Calculated properties

Ag2Se in P212121, (100) surface, 4.5 Å film by LDA => theoretical energy band gap 1.38 eV [observed: bulk Ag2Se (P212121): band gap 0.15 eV]
baddeleyite-type NbNO in P21/c, (010) surface, 10.0 Å film by HSE06@PBE => theoretical energy band gap 1.93 eV [observed: NbNO (P21/c): band gap 2.1 eV (film)]
LaScTe3 in P3m1, nanosheet, layer number N = 1 by HSE06 => theoretical energy band gap 1.43 eV
NbSi2Ti(100) in Immm, 3.6 Å thin film by GGA-PBE => theoretical energy band gap 0.00 eV
Bi2O2Se(101) in I4/mmm, 11.1 Å thin film by revPBE => theoretical energy band gap 1.44 eV
1T-HfS2, nanosheet, 5L by LDA => theoretical energy band gap 0.91 eV [observed: bulk HfS2 (CdI2-type layered hexagonal, P-3m1): band gap 2.01 eV (single crystal, 300 K, optical absorption)]
GaSb-I(110), 13.2 Å thin film by PW91 => theoretical energy band gap 0.47 eV [observed: bulk GaSb (F-43m): band gap 0.73 eV (298 K)]
ordered Mg0.5Zn0.5O, (11-20)-oriented slab, t_film ≈ 8 Å, surface ∥ parent {110}_cubic, outermost Zn → Hg by GLLB-SC => theoretical energy band gap 3.98 eV